Ti3GeO8 (space group Immm) was studied in HSE06, where its calculated least direct gap equals 3.13 eV, its density equals 4.74 g/cm³ and its energy above competing phases equals 45 meV/atom.

CuPN2 (space group I-42d) was studied in a thermal average over PBEsol's bands (fitted to HSE06's, with spin-orbit coupling), where its holes' conductivity mass on HSE06's bands equals 2.926 mₑ.

Within r2SCAN, γ-titanium aluminide (space group P4/mmm) is found to have a spin polarisation of the current, negative for the minority spin of 0.00 %, a lowest plasma frequency of any direction of 3.68 eV, a highest plasma frequency of any direction of 4.50 eV, a resistivity times mean free path of 11.1 10⁻¹⁶ Ω m², a resistivity times mean free path, along the best axis of 10.1 10⁻¹⁶ Ω m² and a resistivity times mean free path, along the worst axis of 13.8 10⁻¹⁶ Ω m².

Within r2SCAN, with HSE06's ε∞, tetragonal MnLi2SiS4 (space group I-4) is found to have a static permittivity of 7.

Within r2SCAN, orthorhombic GaY3O (space group Cmcm) is found to have a width of the hyperbolic range of photon energy of 0.11 eV, a chroma C* of 5, a lightness L* of 74.2, a redness a* of -1, a yellowness b* of 5 and a least plasma energy over polarisations of 0.72 eV.

Within Meep, on r2SCAN with the gap of HSE06, cubic Ni2TiO4 (nickel orthotitanate) (space group Fd-3m) is found to have a wire-grid extinction ratio at 248 nm of 4.4 dB and a wire-grid transmittance at 248 nm of 86 %.

Within r2SCAN+rVV10, a (110)-oriented surface of monoclinic Al2PbBr8 (space group C2/m) is found to have an ionization potential of 7.5 eV.

Within AMSET (on r2SCAN's bands), rhombohedral Cu3DyS3 (space group R-3) is found to have a mobility of electrons in the photodiode of 31.5 cm²/(V s) and a mobility of holes in the photodiode of 41.5 cm²/(V s).

orthorhombic Sc4AsSe2 (space group Cmcm) was studied in r2SCAN, where its energy of formation equals -1.4 eV per atom.

trigonal InGeSe3 (space group P-31m) was studied in r2SCAN+rVV10, where its volume equals 26 Å³ per atom.

Within r2SCAN, orthorhombic CaHfO3 (calcium hafnate) (space group Cmcm) is found to have a density of 7.12 g/cm³, an energy above competing phases of 65 meV/atom and a cohesive energy of 6.98 eV/atom.

Within r2SCAN, from the optical spectrum, Mo3Ni2N (space group P4132) is found to have a plasma energy of the free electrons of 1.51 eV.

Within HSE06, AgZnInSe3 (space group Cm) is found to have an energy of formation of -0.6 eV per atom.

Within r2SCAN, a (20-23)-oriented surface of hexagonal TiHf2N (space group P6_3/mmc) is found to have a surface energy of 2.1 J/m².

Within r2SCAN, tetragonal In3CuP2Se2 (space group P-4m2) is found to have a calculated band gap of 0.2 eV.

RbAs (space group P212121) was studied in derived from AMSET without the carriers' screening of phonons (r2SCAN's bands fitted to HSE06's, with spin-orbit coupling), and from the phonons' Boltzmann equation (r2SCAN), where its peak figure of merit with holes at 600 K for the lattice scaled from 300 K equals 0.676.

Within G0W0 with spin-orbit coupling, Pb2SeS (space group R-3m) is found to have a calculated band gap of 0.3 eV. In the lab, PbS0.5Se0.5 (alloy, Fm-3m) shows a band gap of 0.33 eV (300 K).

Within the Bethe-Salpeter equation for an X-ray absorption spectrum (on r2SCAN's bands), rhombohedral Li5NCl2 (space group R-3m) is found to have a cross-section at the first peak of the N K edge by the Bethe-Salpeter equation of 2.89 Mb.

A (110)-oriented surface of zinc-blende gallium bismuthide (space group F-43m) was studied in r2SCAN+rVV10, where its surface energy equals 0.5 J/m².

rhombohedral GaGeTe (gallium germanium telluride) (space group R-3m) was studied in r2SCAN, where its electronic permittivity equals 9.89, its lowest optical vibration at Γ equals 40 cm⁻¹, its highest vibration at Γ, with the longitudinal shift equals 294 cm⁻¹ and its static permittivity across the layers equals 7.56.

tetragonal GaPt4Fe3 (space group P4/mmm) was studied in r2SCAN, where its energy of formation equals -0.4 eV per atom.

orthorhombic Sc2CuKSe4 (space group Cmcm) was studied in HSE06, where its calculated least direct gap equals 1.75 eV, its density equals 4.56 g/cm³ and its energy above competing phases equals 28 meV/atom.

triclinic CaSi2O5 was studied in r2SCAN, where its shear modulus equals 83 GPa and its Young's modulus equals 208 GPa.

Cu2MnSiS4 (space group Pmn21) was studied in r2SCAN, where its energy of formation equals -0.7 eV per atom.

hexagonal IrLa (space group P6_3/mmc) was studied in optB86b-vdW, where its volume equals 25 Å³ per atom.

Within HSE06, rhombohedral Cd2HgO3 (space group R-3m) is found to have a calculated band gap of 1.4 eV.

monoclinic Ru3Mg2O8 (space group C2/m) was studied in r2SCAN (remark: the magnetic order is undecided), where its net moment equals 0.5 μB per atom.

Within r2SCAN+U, monoclinic PdFeSr2O6 (space group C2/m) is found to have a net moment of 0.0 μB per atom.

triclinic Cu2MgP2O8 (space group P-1) was studied in r2SCAN+U, where its volume equals 11 Å³ per atom.

CdI2-type hafnium diselenide was studied in optB86b-vdW, where its net moment equals 0.0 μB per atom.

hexagonal In4CaNa (space group P-6m2) was studied in r2SCAN, where its phonon-limited resistivity at 300 K along the best direction in r2SCAN equals 23.64 μΩ cm, its ratio of the highest to the lowest resistivity by direction in r2SCAN equals 1.35, its phonon-limited resistivity at 77 K by Ziman's formula in r2SCAN equals 5.67 μΩ cm, its rise of the phonon-limited resistivity with temperature at 300 K in r2SCAN equals 0.347 % per K, its Drude lifetime of the electrons at 300 K in r2SCAN equals 11.2 fs and its plasma energy in r2SCAN equals 3.91 eV.

C15 ZrV2 (space group Fd-3m) was studied in r2SCAN, where its density equals 6.28 g/cm³, its energy above competing phases equals 63 meV/atom, its cohesive energy equals 4.95 eV/atom and its states at Fermi level equals 1.42 per eV per atom. Experiment gives ZrV2 (Fd-3m) a density of 6.4 g/cm³.